Simulation summary

PS3F (Pc, monoclinic), biaxially strained by +1.2% in the (100) plane | HSE06+D3 | calculated smallest direct gap 3.469 eV | directionally averaged hole effective mass (harmonic mean) 1.395 mₑ
Bi2Ru6Ti4SbAs (Cm, monoclinic) | HSE06 | calculated smallest direct gap 0.857 eV
CdI3 (C2) | HSE06 | calculated smallest direct gap 2.911 eV | directionally averaged hole effective mass (harmonic mean) 1.245 mₑ
FeSi-type ruthenium monosilicide | HISS | calculated smallest direct gap 1.093 eV; vs measured: band gap = 0.31 eV (activated resistivity)
InAl3SbAs3 (P3m1), on the lattice of GaAl3SbAs3 | HSE06 | calculated smallest direct gap 1.213 eV
Cd2Na2RbCsO4 (C2, monoclinic) | HSE06 | calculated smallest direct gap 2.662 eV
HgCd5S3Te3 (Cm, monoclinic), biaxially strained by -0.8% in the (001) plane | HSE06 | calculated smallest direct gap 1.084 eV | energy difference ΔE with respect to the unstrained lattice 0.932 meV atom⁻¹ | mean in-plane stress σ_∥ (positive = tensile) -0.525 GPa
BeSe (P63/mmc), at 6 GPa | HLE16 | calculated smallest direct gap 3.027 eV; vs measured: BeSe (zincblende, F-43m) at ambient pressure: smallest direct gap = 5.5 eV (direct gap at zone centre)
CsPbBr3 (cesium lead bromide) (P4/mbm, tetragonal), -3% [100] uniaxial strain | r²SCAN | calculated smallest direct gap 2.188 eV
BiCuS2 (I-42d, tetragonal) | HSE06 | calculated smallest direct gap 1.127 eV; vs measured: BiCuS2 (Pnma): band gap = 1.65 eV
AuKS2 (Cmcm, orthorhombic) | HSE06 | calculated smallest direct gap 2.331 eV | directionally averaged hole effective mass (harmonic mean) 1.183 mₑ
AgAlS2 (silver aluminum sulfide) (Pna2_1, orthorhombic), uniaxial ε_[001] = +3%, ε_⊥ = 0 | HSE06 | calculated smallest direct gap 3.147 eV | energy difference ΔE with respect to the unstrained lattice 6.841 meV atom⁻¹ | σ_uniaxial (tensile > 0) 3.357 GPa; vs measured: unstrained AgAlS2 (chalcopyrite, I-42d): band gap = 3.13 eV
C12H10Cl2HgN2O4 (P-1, triclinic), at 1.5 GPa | HSE12 | calculated smallest direct gap 3.618 eV
C16H6S6 (C2/c, monoclinic), at 6 GPa | HSE06+D3(BJ) | calculated smallest direct gap 2.026 eV | directionally averaged hole effective mass (harmonic mean) 0.793 mₑ
C3H3BrN2S3 (P2_1/m, monoclinic) | HSE06+D3(BJ) | calculated smallest direct gap 2.406 eV | directionally averaged hole effective mass (harmonic mean) 2.567 mₑ
Bi2SbGaS6 (R3m, rhombohedral), at 1.5 GPa | HSE06+D3(BJ) | calculated smallest direct gap 0.908 eV | directionally averaged hole effective mass (harmonic mean) 0.363 mₑ